Calculated properties

Formula; Space group; System; Theory; Remark; Conduction band minimum below the vacuum level [eV]; expt.
orthorhombic Cu2O (110); Cmcm; slab thickness = 13.1 Å; DFT (r2SCAN); -; 4.9; Cu2O (cuprite, Pn-3m): electron affinity = 3.2 eV
Ag2ZnF5; Cmcm; (110) surface, 8.0 Å film; r²SCAN+SOC; -; 6.8; -
tetragonal double perovskite Ba2YTaO6 (100); -; slab thickness = 11.8 Å; r²SCAN+D3(BJ)-ATM; -; 1.9; -
BaCaSn; -; slab cut parallel to the (001) plane, ≈10-Å-thick layer; HISS; -; 1.9; -
trigonal MgCd2S2Te (11-20); P3m1; slab thickness = 10.6 Å; DFT-PBEsol; -; 4.0; -
ordered SnS1.5Se0.5; -; nanosheet; hybrid DFT (HSE06); -; 5.0; -
monoclinic ordered AgTe0.5S1.5 (010); Cc; slab thickness = 11.4 Å; DFT-PBEsol; -; 3.8; -
hexagonal LiAgC2 (11-20); P-6m2; slab thickness = 9.4 Å; HLE16; -; 4.1; -
ZrS2Br2; -; Cl replacing Br in a sheet, 25% Cl doping; WC; doubtful: the result may have an error that comes from the set-up or the analysis; 4.6; -
orthorhombic Sc2S2Se (100); Immm; slab thickness = 3.7 Å; HSE12s; -; 3.8; -
hexagonal ZnWN2 (11-20); P63/mmc; slab thickness = 7.2 Å; DFT (r2SCAN); -; 3.6; -
orthorhombic KCaClBr2 (100); Cmcm; slab thickness = 8.4 Å; DFT-PBEsol; -; 2.3; -
monoclinic SrH2PbO2Br2 (010); Cm; slab thickness = 4.0 Å; TM; -; 2.3; -
tetragonal CaHI; P4/nmm; nanosheet, 2 layers thick; TASK; -; 1.8; -
monoclinic NbOBr2; C2; nanosheet, 2 layers thick; mTASK; -; 4.3; -
Al2Ge2O7; C2/c; (001) surface, 4.6 Å film; DFT (LDA); -; 3.5; -
trigonal Cd2Hg2SSe3 (11-20); P3m1; slab thickness = 10.7 Å; DFT-PBEsol; -; 4.7; -
Cd3ZnS3Se; Cm; (010) surface, 4.1 Å film; optB88-vdW; -; 3.9; -
monoclinic ordered Ge0.4Si0.6 (110); C2/c; 9.4 Å film with H-terminated surfaces; LAK; -; 3.1; -
rhombohedral Ta2WMoO11; R3m; nanosheet, 1 monolayer; optB88-vdW; doubtful; 6.1; -
cubic IrPTe (001); P213; slab thickness = 12.0 Å; hybrid DFT (HSE06); -; 4.4; -
rhombohedral HfTeHI; R3m; nanosheet, 2 layers thick; HISS+SOC; doubtful; 2.2; -
trigonal Pb2SnSSe2 (11-20); P-3m1; slab thickness = 4.2 Å; SG4; -; 3.1; -
BeZn2Te3; -; slab cut parallel to the (100) plane, ~8 Å thick ({110} of the parent cubic lattice), outermost Te replaced by Se; TASK; -; 2.7; -